Formula	Space group	System	Method	Remark	Result	measured
Zn3InGaO6	R3m	+2.4% uniaxial strain along [1-100]	DFT-PBEsol	-	atomic volume 11.8 Å³ per atom	-
tetragonal rutile tin(IV) oxide	-	-	PBE+D3(BJ)	-	formation energy from the elements -1.55 eV atom⁻¹	formation enthalpy = -580.8 kJ/mol (cassiterite, 298.15 K)
HfTaN2	P-6m2	-	revPBE	doubtful	Fermi velocity averaged over the Fermi surface 4.808 10⁵ m/s	-
TaMoSe2Te2	P-6m2	-	rev-vdW-DF2	-	atomic volume 23.6 Å³ per atom	-
Ba2ZrTiO6	Pmm2	+0.75% shear strain between [001] and [100]	DFT-PBE	doubtful: the cells may differ in a second way, such as a distortion that only some of them made, so their differences needn't come from the stated change	calculated electronic band gap 2.69 eV	unstrained Ba2ZrTiO6 (alloy, Pm-3m): band gap = 3.3 eV (diffuse reflectance)
ScHgInC2	P-4m2	-	optB88-vdW	-	formation energy from the elements 0.87 eV atom⁻¹	-
Sn2GeSiO8	Cmm2	+1% (001) biaxial strain	MACE-MPA-0 (machine-learned potential)	-	atomic volume 10.8 Å³ per atom	-
SnSiC2	P-4m2	-	r²SCAN0	-	calculated electronic band gap 2.75 eV	-
Ge5SiN8	Pm	-1.2% biaxial strain in the (001) plane	DFT-PBEsol	-	longest N–X distance (X = first-shell neighbor) 1.867 angstrom; out-of-plane strain normal to (001) 0.971 %	-
MnSnTa2O8	C2/m	AFM stacking of FM (010) layers	LDA+U	doubtful: it includes the strain energy of another functional's geometry	E − EFM (FM-initialized reference) -3.85 meV per Mn atom	-
BaCaTi2O6	P4/mmm	+1.5% equibiaxial strain in (001), other strain components zero	DFT-PBEsol	without LO-TO splitting	ω_max(Γ) 760 cm⁻¹	-
LiV2ZnO6	R3	-	PBE+U	-	a-axis length 5.036 angstrom; c 14.06 angstrom	-
HfZrNb2O8	P422	-	SevenNet-l3i5 (machine-learned potential)	-	formation energy from the elements -2.83 eV atom⁻¹	-
PtPdSi2	Pmn21	-1% (010) biaxial strain	DFT-PBEsol	-	atomic volume 14.6 Å³ per atom	-
fluorite-type PtGa2	Fm-3m	-	DFT (LDA)	-	atomic volume 16.9 Å³ per atom	volume = 17.21 Å³/atom (diffraction)
Zn5S3Te2	I-4m2	-	PET-OMat-S (machine-learned potential)	-	elastic constant C44 35.51 GPa; Poisson's ratio (Hill) 0.292; longitudinal sound velocity vl (polycrystalline) 4.405 km/s; transverse acoustic velocity vT in polycrystalline form 2.388 km/s; θD from the mean sound velocity 276.3 K	-
AlGaN2	R3m	-	DFT-PBE	-	bulk modulus 182 GPa	-
HfZrSeSTe2	-	sheet	DFT-PBEsol	-	a-axis length 7.474 angstrom; unit cell dimension b 13.08 angstrom; mean nearest-neighbour distance 2.672 angstrom; thickness d from the bottommost to the topmost atom 3.761 angstrom	-
MnNiSe2	P-3m1	-	DFT-PBEsol	-	net magnetic moment μ 0.78 μ_B/atom	-
Sn2SSe	Pmn21	-2% (010) biaxial strain	rev-vdW-DF2	-	longest Sn–X distance (X = first-shell neighbor) 2.797 angstrom; out-of-plane strain normal to (010) 1.027 %	-
RuAl2	I4/mmm	at 8 GPa	MACE-MPA-0 (machine-learned potential)	-	wavenumber of the lowest-lying optical phonon at the Brillouin zone centre (negative if imaginary) 254.6 cm⁻¹	-
graphite (carbon)	P63/mmc	+2% (0001) biaxial strain	GFN1-xTB (tight binding)	-	atomic volume 8.8 Å³ per atom	unstrained C (P63/mmc): volume = 8.82 Å³/atom (diffraction)
Co	Fm-3m	-	DFT-PBE	-	bulk modulus 215 GPa	bulk modulus = 182 GPa (300 K)
Li13Sn5	P-3m1	at 9 GPa	AM05	-	calculated electronic band gap 0.00 eV	-
scandium sesquioxide	C2/m	-	r²SCAN+rVV10	-	calculated electronic band gap 4.35 eV	Sc2O3 (Ia-3): band gap = 6.3 eV
Co2PdNiP2	P-62m	-	DFT-PBE	-	atomic volume 11.8 Å³ per atom	-
wolframite-type ScTaO4	P2/c	-	DFT-PBEsol	-	atomic volume 11.6 Å³ per atom	-
WMoO6	Imma	-	PET-OMAD-S (machine-learned potential)	-	atomic volume 13.9 Å³ per atom	-
GdCu2Al10	Cmcm	-	PBE+U	-	formation energy from the elements -0.15 eV atom⁻¹	-
KLaHf2O6	P4/mmm	-	DFT-PBEsol	-	atomic volume 13.6 Å³ per atom	-
HfTiGe2	Pmma	-	DFT-PBEsol	-	atomic volume 17.0 Å³ per atom	-
SnGe2N4	Imma	+1.5% (001) biaxial strain	PET-MAD-S 1.6 (machine-learned potential)	-	atomic volume 11.2 Å³ per atom	-